First-principles data

## monoclinic Ga6AlN7 in C2/m, -0.5% biaxial strain in the (100) plane
r2SCAN meta-GGA results
remark: doubtful
mean electron effective mass: 0.27 m_e

## orthorhombic Hg2ZnTe3 in Imm2, -0.75% biaxial strain in the (010) plane
Stillinger-Weber (force field) results
lowest optical phonon at the zone centre (negative if imaginary): 46.21 cm⁻¹

## tetragonal Au4NI in I-4m2
r2SCAN meta-GGA results
formation energy: 0.55 eV/atom

## orthorhombic FePtCoNi in Pmmm
r2SCAN meta-GGA results
density of states within about 0.2 eV of the Fermi level: 0.503 states/eV per atom
mean Fermi velocity: 4.512 10⁵ m/s
spin polarisation near the Fermi level: -38.83 %
largest spin moment on one atom: 3.184 μB

## tetragonal HfTaNbN3 in I4mm
DFT (PBE) results
formation energy: -1.23 eV/atom

## tetragonal CaFe2P2 in I4/mmm, on the lattice of BaFe2P2
DFT (PBEsol) results
mean distance to the nearest neighbour: 2.414 Å
mean distance from the Ca site to its 22 nearest neighbours: 3.546 Å

## monoclinic WMoSi4 in P2
PET-OMat-S+D3(BJ) (machine-learned potential) results
formation energy: -0.50 eV/atom

## beta-quartz SiO2, -0.75% uniaxial strain along [1-100]
DFT (PBEsol) results
lattice constant a: 5.059 Å
lattice constant c: 5.588 Å
density: 2.407 g/cm³
mean distance to the nearest neighbour: 1.616 Å
shortest distance from Si to its first shell of neighbours: 1.616 Å
longest distance from Si to its first shell of neighbours: 1.617 Å
experiment: unstrained SiO2 (β-quartz, P6222): a = 4.999, c = 5.459 Å, density 2.533 g/cm³

## Ni in I4/mmm
DFT-LDA results
volume: 10.1 Å³/atom
experiment: Ni (Fm-3m): volume 10.94 Å³/atom (diffraction)

## monoclinic Ga3AlN2AsP in Cm, +1.5% biaxial strain in the (010) plane
r2SCAN meta-GGA results
computed band gap: 0.00 eV

## orthorhombic Fe2Co2PtNi3 in Pmm2, -0.8% uniaxial strain along [100]
DFT (PBE) results
volume: 11.8 Å³/atom

## tetragonal Mn3Ag2Cu5 in P4/mmm
DFT (PBEsol) results
volume: 13.2 Å³/atom

## monoclinic W2Mo3 in C2/m, -1% uniaxial strain along [001]
DFT-LDA results
density of states within about 0.2 eV of the Fermi level: 0.583 states/eV per atom

## rhombohedral Hf3Zr2N5 in R-3m, +1% uniaxial strain along [1-100]
DFT (PBEsol) results
density of states within about 0.2 eV of the Fermi level: 0.323 states/eV per atom
energy relative to the unstrained cell: 1.243 meV/atom
uniaxial stress, positive in tension: 3.562 GPa

## face-centered cubic Pt
DFT (PBEsol) results
bulk modulus: 291 GPa
experiment: bulk modulus 273 GPa (300 K, Vinet fit, IXS)

## orthorhombic BaSrRu2O6 in Amm2
DFT (PBEsol) results
remark: doubtful: it includes the strain energy of another functional's geometry
formation energy: -1.78 eV/atom

## hexagonal CaGa2 in P6_3/mmc, at 0.5 GPa
DFT (PBEsol) results
volume: 20.2 Å³/atom

## trigonal GeHfO4 in P-3m1, P3m1 order with 38% unlike pairs
DFT (PBEsol) results
remark: doubtful
hole mass (harmonic mean over directions): 1.526 m_e

## trigonal CoMnNi in P3m1, on the lattice of CoPtNi
DFT-LDA results
net magnetic moment: 1.29 μB/atom

## W2MoReTe8 in Pm, -1.6% uniaxial strain along [100]
DFT (PBE) results
density of states within about 0.4 eV of the Fermi level: 0.351 states/eV per atom

## trigonal In3Ga2BN6 in P3m1, at 7.5 GPa
DFT (PBE) results
volume: 12.4 Å³/atom

## B2 RhFe in Pm-3m
DFT (PBEsol) results
bulk modulus: 226 GPa

## rhombohedral CdZn3S3Se in R3m, +3% biaxial strain in the (0001) plane
DFT (PBEsol) results
remark: without LO-TO splitting
highest zone-center phonon frequency: 286 cm-1

## rhombohedral Cr3MoO12 in R-3
PET-OMAD-S (machine-learned potential) results
remark: without LO-TO splitting
highest zone-center phonon frequency: 924 cm-1